Calculated properties

PbBrI (R-3m), at 2 GPa by r2SCAN+D3(BJ) -> atomic volume 35.6 Å^3/atom
KTaO3 (Pm-3m), started as Pm-3m by GGA-PBEsol -> atomic volume 12.7 Å^3/atom; vs measured: volume = 12.69 Å³/atom (298 K, diffraction)